Sr2SeI2 (P-3m1) / HSE06+D3 / volume per atom 40 Å³/atom
Ta2Pt3 (Fmmm) / MACE-MPA-0 (machine-learned potential) / volume per atom 16 Å³/atom
cubic zinc sulfide / PBEsol / volume per atom 19 Å³/atom [experiment: volume 19.84 Å³/atom (diffraction)]
Al4Te3SeAt4 (P1), 2 GPa / LDA / volume per atom 31 Å³/atom
B1 lithium fluoride, under biaxial strain of +1.6% in the (110) plane / PBEsol / volume per atom 8 Å³/atom [experiment: unstrained LiF (Fm-3m): volume 8.17 Å³/atom (diffraction)]
PtTe (R-3m), -2.4% uniaxial deformation along [1-100] / rev-vdW-DF2 / volume per atom 24 Å³/atom [experiment: unstrained PtTe (R-3m): volume 22.65 Å³/atom (diffraction)]
BaCu2SiSe2Te2 (C2) / HSE12s / volume per atom 28 Å³/atom
silver aluminum sulfide (R-3m), under biaxial strain of +1% in the (0001) plane / PBEsol / volume per atom 20 Å³/atom [experiment: unstrained AgAlS2 (P3m1): volume 18.14 Å³/atom (diffraction)]